First-principles data

Q: What does HSE03 give for Hf₄N [Pm3̄m] (-2.25% uniaxial strain along [001]) (remark: without LO-TO splitting)?
A: The highest phonon wavenumber at q = 0 (without LO–TO splitting) is 529 cm-1.

Q: What does r2SCAN+D3(BJ) give for AcKSe₂ [R3̄m] (-3% biaxial strain in the (0001) plane, other dimensions held)?
A: The elastic strain energy is 18.52 meV per atom and the average in-plane normal stress (+ tensile, − compressive) is -3.095 GPa.

Task: estimate the revTPSS result for Sr2BN2I [R-3m].
Answer: cell volume per atom 23.5 Å³ per atom
Measurements on Sr2BN2I (P21/m) find a volume of 23.97 Å³/atom (diffraction).

Q: What does r2SCAN give for Mg₃Sc [P6₃/mmc]?
A: The resistivity ρ at 300 K is 20.1 μΩ·cm.

Q: What does PBEsol give for SrCuNiP₂ [I4̄m2]?
A: The cell volume per atom is 15.4 Å³ per atom.

Q: What does PBEsol give for NbRu [Cmmm]?
A: The cell volume per atom is 15.5 Å³ per atom.
As measured, NbRu (P4/mmm) has a volume of 15.21 Å³/atom (diffraction).

Q: What does r2SCAN+SOC give for Zr2AlC [R3m] (on the lattice of Ti2AlC)?
A: The electronic DOS in a window of about ±0.2 eV centered on the Fermi energy is 0.606 states/eV per atom and the average vF is 3.321 10⁵ m/s.

Q: What does HSE06 give for ordered WTe₁.₂₅Se₀.₇₅ [Cm]?
A: The calculated electronic band gap is 1.32 eV.

Task: estimate the WC result for Sr₂RuRhSi₂ [P4̄m2].
Answer: electronic DOS in a window of about ±0.2 eV centered on the Fermi energy 0.577 states/eV per atom

Q: What does HSE06 give for Y2PtAg [Fm-3m] (remark: without LO-TO splitting)?
A: The highest phonon wavenumber at q = 0 (without LO–TO splitting) is 171 cm-1.

Q: What does sX-LDA give for Na₂AlF₅ [P4/mmm]?
A: The calculated Eg^dir is 8.629 eV.

Task: estimate the r2SCAN result for In₃Ga₂Al₂P₇ [R3m].
Answer: minimum optical phonon frequency ω_min at the Γ point (imaginary modes negative) 37.57 cm-1, directionally averaged lattice thermal conductivity κL at 300 K 31.27 W/m·K, κ_lat ⊥ c at 300 K 37.35 W/m·K, lattice thermal conductivity in the c direction at 300 K 19.11 W/m·K and mean κ_lat of the monoisotopic crystal at T = 300 K 31.78 W/m·K

Q: What does PBEsol give for Li₂RuBr₆ [R3̄]?
A: The largest local spin magnetic moment μ_spin is 1.427 μ_B.

Task: estimate the PET-OMat-S (machine-learned potential) result for Li₂PbTe₃ [Imm2].
Answer: minimum optical phonon frequency ω_min at the Γ point (imaginary modes negative) 22.07 cm-1

Task: estimate the MACE-MPA-0 (machine-learned potential) result for Si₂GeP₄ [Imma].
Answer: cell volume per atom 18.0 Å³ per atom

Task: estimate the HSE06 result for BeCd2Se3 [P3m1].
Answer: calculated Eg^dir 1.879 eV